Computed values

According to DFT (PBEsol), ordered Mg$_{0.5}$Zn$_{0.5}$O in P3m1, trigonal has an atomic volume of 12 Å3/atom.

According to DFT (PBEsol), Ca$_2$Au$_2$Pb in P4/mbm, tetragonal has an atomic volume of 24 Å3/atom. In the lab, it shows a volume of 24.72 Å³/atom (293 K, diffraction).

According to DFT (LDA), HfGe2Si3N8 in Cm has an atomic volume of 10 Å3/atom.

According to DFT (LDA), InGaZnO$_4$ in R3m, rhombohedral has an atomic volume of 11 Å3/atom.

According to MACE-MPA-0+D3(BJ) (machine-learned potential), LiGaS2 in C2 has an atomic volume of 19 Å3/atom. Experimentally, LiGaS2 (Pna21) has a volume of 20.01 Å³/atom (diffraction).

At the optB88-vdW level, α-CsSnI3 in Pm-3m shows an atomic volume of 50 Å3/atom. In the lab, CsSnI3 (Pnma) shows a volume of 43.59 Å³/atom (300 K, diffraction).

According to DFT (PBEsol), Ta in Im-3m has an atomic volume of 18 Å3/atom. In the lab, it shows a volume of 18.01 Å³/atom (diffraction).

According to DFT (PBEsol), FeCo2Pd5 in Pm has an atomic volume of 13 Å3/atom.